Computed values

ζ′-Au$_5$Sn, Cu-for-Au substitution (next to 10 Au and 2 Sn), site fraction 1/20
functional: DFT (PBEsol)
ΔE$_{sub}$: 0.09 eV

Au5Ag4Zn4 (space group I4/m), (110) surface, 14.2 Å film
functional: hybrid DFT (HSE06)
average DOS within approximately ±0.2 eV of the Fermi level: 0.258 states/eV per atom

zirconium ruthenium silicide ZrRuSi (space group P2$_1$/m)
functional: DFT (r2SCAN)
atomic volume: 16.1 Å³/atom
observed: ZrRuSi (P-62m): volume = 15.78 Å³/atom (diffraction)

NiCu2 (space group P-3m1), (10-11) surface, 10.2 Å film
functional: mBEEF
average DOS within approximately ±0.2 eV of the Fermi level: 0.644 states/eV per atom

intermetallic Zr$_4$NiSn (space group P4/mcc), neutral Ni monovacancy, 24-atom simulation cell
functional: DFT (r2SCAN)
average DOS within approximately ±0.4 eV of the Fermi level: 1.099 states/eV per atom

intermetallic Sc$_4$ZrAg (space group P4/mmm)
functional: PET-OMat-S (machine-learned potential)
formation energy per atom: -0.06 eV atom⁻¹

intermetallic NbCo$_4$Al$_5$ (space group P4/mmm), neutral Nb monovacancy, 40-atom simulation cell
functional: mBEEF
average DOS within approximately ±0.4 eV of the Fermi level: 0.433 states/eV per atom

beta-B$_3$Si, N-for-B substitution (site 4 of 4), site fraction 1/24
functional: DFT (r2SCAN)
a-axis length: 8.242 Å
lattice constant b: 12.76 Å
c lattice constant: 6.129 Å
average distance from the dopant site to its 6 nearest neighbors: 1.864 Å
relative change in mean atomic volume: -1.071 %

intermetallic Sc$_3$Pd$_2$Ag (space group P4/mmm)
functional: PET-MAD-S 1.6 (machine-learned potential)
atomic volume: 18.6 Å³/atom

Hf4CN (space group I41md), (100) surface, 3.8 Å film
functional: DFT (r2SCAN)
mean NN distance: 2.185 Å
distance between the top and bottom atomic planes of the slab: 2.877 Å
minimum nearest-neighbour distance: 2.143 Å

Pb8STe7 (space group P-1), neutral Te vacancy (site 4 of 4), 32-atom cell, from the pure elements
functional: DFT (PBEsol)
E$_f$: 2.07 eV

barium tungsten oxide BaWO$_4$ (space group C2/c), S-for-O substitution, site fraction 1/16
functional: hybrid DFT (HSE06)
a-axis length: 5.719 Å
c lattice constant: 13.08 Å
mean distance between the dopant and the closest atom: 2.191 Å
relative change in mean atomic volume: 4.939 %